Computed values

Within DFT-PBEsol, Nb4P2O in P-6m2, #187 (at 8 GPa) is found to have a lattice constant a of 3.432 Å, a lattice constant c of 10.16 Å, a density of 7.203 g/cm³, a mean distance to the nearest neighbour of 2.229 Å, a shortest distance from O to its first shell of neighbours of 1.981 Å and a longest distance from O to its first shell of neighbours of 2.125 Å.
scandium niobate (ScNbO4) in P-4m2, #115 (at 4 GPa) was studied in GLLB-SC (remark: doubtful), where its mean electron mass equals 0.93 electron masses.
Within DFT-PBEsol, BaAlBO3F2 in P-62c, #190 is found to have a volume of 11.9 Å³ per atom. As measured, BaAlBO3F2 (P63/m) has a volume of 12.12 Å³/atom (diffraction).
Sc4GaN5 in R-3m, #166 (on the lattice of Sc4InN5) was studied in DFT-PBEsol, where its theoretical smallest direct gap equals 1.300 eV.
Al6PAs5 in Pm, #6 (-1.5% biaxial strain in the (001) plane) was studied in DFT (LDA), where its mean electron mass equals 0.30 electron masses.
Within PBE+D3(BJ), KAgGeS3 in P21, #4 (remark: doubtful) is found to have a hole mass (harmonic mean over directions) of 1.262 m_e.
Hf2Si6C5Ge3 in P3m1, #156 was studied in DFT (r2SCAN) (remark: doubtful: the average over energy may be far from the value at the Fermi level itself, and can even change the other way), where its density of states within about 0.4 eV of the Fermi level equals 0.218 states/eV per atom.
Within DFT-PBE, B1 lead selenide (-2% uniaxial strain along [111]) is found to have a lattice constant a of 6.206 Å, a density of 7.958 g/cm³, a mean distance to the nearest neighbour of 3.103 Å, a shortest distance from Se to its first shell of neighbours of 3.103 Å, a longest distance from Se to its first shell of neighbours of 3.103 Å and a mean transverse strain of 0.685 %. Measurements on unstrained PbSe (Fm-3m) find a density of 8.1 g/cm³ (300 K). Measurements on unstrained PbSe (cF8, Fm-3m) find a = 6.12 Å.
Within DFT-PBE, Al6ScInN8 in R-3m, #166 (+1% biaxial strain in the (0001) plane) is found to have a volume of 9.6 Å³ per atom.
Within DFT-PBE, Al4P2AsSb in Cm (+3% uniaxial strain along [010]) is found to have a volume of 24.0 Å³ per atom.
Within DFT (LDA), Hf3SnO8 in P-43m, #215 (at 2.5 GPa) is found to have a hole mass (harmonic mean over directions) of 1.579 m_e.
Within DFT-PBEsol, wurtzite indium nitride (-3% biaxial strain in the (10-10) plane, other dimensions held) is found to have a theoretical band gap of 0.00 eV. Experimentally, unstrained InN (P63mc) has a band gap of 0.72 eV.
Within DFT-PBEsol, tellurium (Te) in Pm-3m, #221 is found to have a density of states at the Fermi level of 0.537 states/eV per atom and a mean Fermi velocity of 16.27 10⁵ m/s.
Zn4SbAs in P4mm was studied in PET-MAD-S 1.6 (machine-learned potential), where its energy of formation equals 0.11 eV per atom.
Within DFT (LDA), LiScS2 in P-6m2, #187 is found to have a theoretical band gap of 0.79 eV.
Within PET-MAD-S 1.6 (machine-learned potential), Pb5STe4 in I4/mmm, #139 is found to have an elastic constant C44 of 9.67 GPa and a Poisson's ratio (Hill average) of 0.282.